Simulation summary

compound & space group & case & experiment & theory & remark & E_f [eV/atom] \\
\hline
ordered In0.5Ga0.5P0.5As0.5 & R3m, no. 160 & - & - & MACE-MPA-0 (machine-learned potential) & - & -0.30 \\
Mg2SnZn3S3Se3 & P31m, no. 157 & - & - & PET-OMat-S+D3(BJ) (machine-learned potential) & - & -0.79 \\
TiO2 & Pnma, no. 62 & - & TiO2 (rutile, P42/mnm): formation enthalpy = -939.73 kJ/mol (298.15 K) & optB86b-vdW & doubtful: it includes the strain energy of another functional's geometry & -3.16 \\
PtPd3Ni2Si3 & Amm2, no. 38 & - & - & DFT (PBE) & doubtful: it includes the strain energy of another functional's geometry & -0.64 \\
SnPtS2Se2 & Pm, no. 6 & - & - & DFT-LDA & doubtful: it relaxed to a cell whose proportions differ from the given one's by over 8% & -0.47 \\
Al2GaP2As & P3m1, no. 156 & - & - & DFT-LDA & - & -0.48 \\
NiPO3 & C2/m, no. 12 & - & - & rev-vdW-DF2 & not the ground state & -1.41 \\
TaWS4 & Cm, no. 8 & nanosheet, 1L & - & MACE-MPA-0 (machine-learned potential) & doubtful: it includes the strain energy of another functional's geometry & -0.94 \\
FePd & P63/mmc & - & - & MACE-MPA-0 (machine-learned potential) & - & -0.01 \\
HfZrSi2 & Pmc21 & - & - & DFT (PBE) & doubtful: it includes the strain energy of another functional's geometry & -0.88 \\
Zr3Si3N8 & R-3m & - & - & DFT (r2SCAN) & doubtful: it includes the strain energy of another functional's geometry & -1.12 \\
HgAg3 & Pm-3m, no. 221 & - & - & SevenNet-0 (machine-learned potential) & - & 0.02 \\
CaSO4 & F-43m & - & CaSO4 (orthorhombic, Cmcm): formation enthalpy = -1434.1 kJ/mol (298 K) & SevenNet-l3i5 (machine-learned potential) & - & -2.10 \\
MgHg3S3O & P3m1, no. 156 & - & - & MACE-MPA-0 (machine-learned potential) & - & -0.54 \\
ordered Sn0.5Si0.25Ge0.25 & Imm2, no. 44 & - & - & DFT (r2SCAN) & doubtful: it includes the strain energy of another functional's geometry & 0.12 \\
Pt2CoNiCu4Al8 & Fmm2 & - & - & PW91 & doubtful: it includes the strain energy of another functional's geometry & -0.49 \\
GaAlPSb & P2221 & - & - & optB86b-vdW & - & -0.26 \\
Na2Li2Se3S & P3m1 & - & - & PET-OMat-S (machine-learned potential) & - & -0.83 \\
ordered Hf0.5Ti0.25Zr0.25O2 & P-42m, no. 111 & - & - & MS2 & - & -3.55 \\
Ti4VCN4 & Immm, no. 71 & - & - & DFT (PBEsol) & - & -1.64 \\
ordered Hf0.75Zr0.25Se2 & P2/m, no. 10 & - & - & PBE+D3(BJ) & - & -1.34 \\
SnGe2Si9 & P31m, no. 157 & - & - & MACE-MPA-0 (machine-learned potential) & - & 0.04 \\
ordered Hf0.5Zr0.5Si0.5Ge0.5O4 & I-4m2, no. 119 & - & - & SCAN & - & -3.17 \\
PdAs2 & Pa-3, no. 205 & - & - & optB88-vdW & doubtful: it includes the strain energy of another functional's geometry & -0.28 \\
MoReS2Te2 & Imm2 & - & - & DFT (PBE) & doubtful: it includes the strain energy of another functional's geometry & -0.48 \\
YIn3Al4O12 & R3, no. 146 & - & - & DFT (PBEsol) & - & -2.55 \\
SrBi2O6 & P-31m, no. 162 & - & - & DFT (PBEsol) & - & -1.43 \\
Si4Sn3Ge & P-43m & - & - & PET-OMAD-S (machine-learned potential) & - & 0.13 \\
ordered Hf0.75Ti0.25S2 & - & nanosheet & - & DFT (PBEsol) & - & -1.52 \\
Sc6Al3InN10 & Amm2 & - & - & PET-OMat-S (machine-learned potential) & - & -1.41 \\
AgCuAs2S2 & Pmn21, no. 31 & - & - & DFT (PBE) & - & -0.12 \\
NaI & Fm-3m & - & formation enthalpy = -287.9 kJ/mol (298 K, thermochemical table) & DFT (PBEsol) & - & -1.42 \\